Simulation summary

hexagonal Ta3AsP2 (space group P-6m2, No. 187); HSE06; incompressibility: 211 GPa
fcc Pd, ε_biax = +0.8% in the (110) plane; PET-OMat-S (machine-learned potential); strain-induced change in total energy: 1.349 meV/atom; avg. in-plane stress (+ = tension): 1.767 GPa
rhombohedral Sb2Te3 (space group R-3m), +3.6% shear strain between [11-20] and [0001]; rVV10 (remark: without LO-TO splitting); top zone-centre optical mode: 156 cm⁻¹; vs experiment: unstrained Sb2Te3 (rhombohedral, R-3m): highest zone-centre phonon = 165 cm⁻¹ (Raman spectroscopy)
LaTlS2 (space group R3m); vdW-DF2; directionally averaged hole effective mass (harmonic mean): 0.563 m0
trigonal YScCTe (space group P-3m1, No. 164); HSE06; formation energy from the elements: -1.04 eV atom⁻¹
hexagonal lanthanum palladium phosphide (LaPdP) (space group P-6m2, No. 187); PET-OMAD-S (machine-learned potential) (remark: without LO-TO splitting); top zone-centre optical mode: 277 cm⁻¹
tetragonal Pd5Ni intermetallic (space group P4/mmm, No. 123); BEEF-vdW; lowest zone-center optical phonon frequency (negative if imaginary): 70.66 cm⁻¹
hexagonal molybdenum telluride (MoTe2) (space group P-6m2, No. 187), ε_biax = +3% in the (0001) plane; r2SCAN+rVV10; unit-cell edge length a: 3.647 Å; c lattice constant: 7.755 Å; density: 6.526 g/cm3; average nearest-neighbor distance: 2.745 Å; min. Mo–1NN distance: 2.745 Å; maximum distance from Mo to its first-shell neighbors: 2.745 Å; vs experiment: unstrained MoTe2 (P63/mmc): density = 7.7 g/cm³
orthorhombic In4Ga2NPSb4 (space group Pmm2, No. 25); PET-OMat-S (machine-learned potential); formation energy from the elements: 0.01 eV atom⁻¹
tetragonal strontium silver oxide (SrAgO2) (space group P4/mmm, No. 123), +1.6% [001] uniaxial strain; PBEsol; cell volume per atom: 14.7 Å³/atom
delafossite YCuO2 (space group R-3m), +2% biaxial strain in the (11-20) plane; WC; cell volume per atom: 15.5 Å³/atom
Y3IrZn2Al3 (space group P-62m); HSE06; density of states within about 0.2 eV of the Fermi energy: 0.633 states/eV per atom
hexagonal zirconium magnesium silicide (ZrMgSi) (space group P-6m2, No. 187); WC; density of states within about 0.2 eV of the Fermi energy: 0.306 states/eV per atom; average electron speed at the Fermi level: 4.081 10⁵ m/s
tetragonal cadmium tin telluride (Cd3SnTe4) (space group I-42m, No. 121); PBEsol (remark: doubtful: the cell is unstable against strain in DFT); C11: 43.22 GPa; C12: 34.07 GPa; C13: 33.53 GPa; C33: 43.86 GPa; C44: -7.72 GPa
orthorhombic Sr4SeS3 (space group Cmmm, No. 65); LDA+SOC; theoretical band gap: 1.96 eV
monoclinic AgCdBi intermetallic (space group C2/m, No. 12), constrained to the AgZnBi lattice; HSE06 (remark: without LO-TO splitting); top zone-centre optical mode: 176 cm⁻¹